Task: estimate the r2SCAN result for W₅Si₃ [I4/mcm, #140].
Answer: atomic volume 14.3 A^3/atom

Task: estimate the r2SCAN result for 8-MnP₄.
Answer: atomic volume 14.4 A^3/atom
When MnP4 (P-1) is measured, the volume is 14.61 Å³/atom (diffraction).

Q: What does r2SCAN+rVV10 give for Sc₃ZrO [Pm3̄m, #221] (without spin polarization)?
A: The atomic volume is 18.3 A^3/atom.

Task: estimate the r2SCAN result for spinel CdCr2O4 [Fd-3m].
Answer: atomic volume 11.4 A^3/atom
As measured, CdCr2O4 (Fd-3m) has a volume of 11.34 Å³/atom (diffraction).

Q: What does r2SCAN give for Ca₁₁Zn(O₂)₆F₁₂ [P1, #1]?
A: The atomic volume is 12.9 A^3/atom.

Task: estimate the r2SCAN result for Pd6Ag3Ge [C2/m].
Answer: atomic volume 15.7 A^3/atom

Q: What does HSE06 give for NdHfSbO₆ [P312, #149]?
A: The atomic volume is 14.0 A^3/atom.

Q: What does r2SCAN+rVV10 give for 1T-TiSe₂?
A: The atomic volume is 22.1 A^3/atom.
In the lab, it shows a volume of 21.80 Å³/atom (diffraction).